{"formula": "trigonal W3VSe4Te4", "sg": "P3m1, no. 156", "xc": "rev-vdW-DF2", "enthalpy of formation [eV atom⁻¹]": -0.3}
{"formula": "orthorhombic B4NP2As", "sg": "Amm2, no. 38", "xc": "GGA-PBEsol", "enthalpy of formation [eV atom⁻¹]": -0.2}
{"formula": "tetragonal SnGeTe2", "sg": "P4/mmm, no. 123", "xc": "GGA-PBEsol", "cell volume per atom [Å³ per atom]": 29}
{"formula": "orthorhombic ScCoH2", "sg": "Pmmm, no. 47", "xc": "GGA-PBEsol", "net magnetic moment μ [μ_B/atom]": 0.1}
{"formula": "orthorhombic Cd2SbNbAs4", "sg": "Pmm2, no. 25", "xc": "r²SCAN", "remark": "without LO-TO splitting", "maximum zone-center phonon frequency (no LO-TO splitting) [1/cm]": 293}
{"formula": "tetragonal Cu4CdZnSn2S8", "sg": "P-42m, no. 111", "xc": "GGA-PBEsol", "cell volume per atom [Å³ per atom]": 20}
{"formula": "NiAl2", "sg": "I4/mmm", "xc": "GGA-PBE", "remark": "doubtful: it includes the strain energy of another functional's geometry", "enthalpy of formation [eV atom⁻¹]": -0.4}
{"formula": "HfTi2Se6", "case": "2D sheet, uniaxial ΔL/L0 = +1.2% along the in-plane direction orthogonal to a shortest lattice vector", "xc": "PET-OMat-S (machine-learned potential)", "strain energy per atom [meV per atom]": 1.020, "uniaxial stress (tension positive) [N/m]": 0.690}
{"formula": "rhombohedral NbReS2Se2", "sg": "R3m, no. 160", "xc": "optB88-vdW", "N(E) within ~0.2 eV of EF [states/eV per atom]": 0.686}
{"formula": "ZnS", "sg": "P3121", "xc": "BLYP", "theoretical VBM–CBM gap [eV]": 0.0, "expt.": "ZnS (sphalerite, F-43m): band gap = 3.67 eV"}
{"formula": "stannite Ag2ZnSnS4", "case": "applied [110]–[001] shear of +3.6%", "xc": "HSE06", "theoretical VBM–CBM gap [eV]": 1.2}
{"formula": "rhombohedral BaTiO3", "case": "biaxial ε∥ = +3%, (0001) plane", "xc": "GGA-PBEsol", "strain component in the direction normal to (0001) [%]": -0.768}
{"formula": "FeAs4", "sg": "C2/c", "case": "+3% biaxial strain in the (100) plane", "xc": "PBE0", "remark": "doubtful: the step to a band edge, which was taken from another method's bands, may not hold here", "theoretical VBM–CBM gap [eV]": 2.2}
{"formula": "trigonal Ag2PbGeO4", "sg": "P-3m1, no. 164", "case": "4 GPa", "xc": "PBE+D3(BJ)", "N(E) within ~0.2 eV of EF [states/eV per atom]": 0.353}
{"formula": "monoclinic PtPdSi2", "sg": "P2_1/m, no. 11", "case": "-1% strain applied along the [100] axis", "xc": "GGA-PBEsol", "N(E) within ~0.2 eV of EF [states/eV per atom]": 0.235, "strain energy per atom [meV per atom]": 1.081, "σ_uniaxial (tensile > 0) [GPa]": -2.066}
{"formula": "rhombohedral Mg2AsBr", "sg": "R3m, no. 160", "xc": "r2SCAN+rVV10", "electron band mass [mₑ]": 0.18}
{"formula": "trigonal InAlN2", "sg": "P3m1, no. 156", "case": "biaxial ε∥ = -2%, (11-20) plane", "xc": "GGA-PBEsol", "min. optical phonon freq. at Γ (imag. as negative) [1/cm]": 138.7}
{"formula": "alpha-quartz SiO2", "sg": "P3121", "xc": "PBE+D3(BJ)", "elastic modulus C33 [GPa]": 113.9, "elastic modulus C44 [GPa]": 57.33, "Poisson's ratio (Hill)": 0.135, "longitudinal sound speed in the polycrystalline material [km/s]": 6.107, "transverse elastic wave velocity in the polycrystal [km/s]": 3.966, "θD^el [K]": 560.9, "expt.": "C33 = 106.1 GPa (quartz, single crystal), C44 = 58.65 GPa (α-quartz, single crystal, 298 K), Poisson's ratio = 0.077 (quartz, single crystal, isotropic average), longitudinal speed of sound = 5970 m/s, or 5.97 km/s (quartz, mean over crystal orientations), transverse speed of sound = 4.05 km/s (from the elastic constants, on a single crystal), Debye temperature = 563 K (from elastic constants, acoustic-resonance spectroscopy)"}
{"formula": "rhombohedral HfVCN", "sg": "R3m, no. 160", "xc": "PET-OMat-S (machine-learned potential)", "cell volume per atom [Å³ per atom]": 11}
{"formula": "hexagonal WHfS2Se2", "sg": "P-6m2, no. 187", "case": "at the lattice parameters of WMoS2Se2", "xc": "GGA-PBE", "N(E) within ~0.2 eV of EF [states/eV per atom]": 0.321}
{"formula": "tetragonal FeAs2F12", "sg": "I-42d, no. 122", "xc": "PBE+U", "cell volume per atom [Å³ per atom]": 15}
{"formula": "orthorhombic HfZr2Ni3", "sg": "Amm2, no. 38", "xc": "GGA-PBEsol", "remark": "doubtful: it includes the strain energy of another functional's geometry", "enthalpy of formation [eV atom⁻¹]": -0.5}
{"formula": "hexagonal Bi2GaInO6", "sg": "P-6m2, no. 187", "xc": "GGA-PBEsol", "cell volume per atom [Å³ per atom]": 14}
{"formula": "monoclinic CrTiCN", "sg": "Cm, no. 8", "case": "+1.5% biaxial strain in (001), no Poisson relaxation", "xc": "LDA", "net magnetic moment μ [μ_B/atom]": 0.0}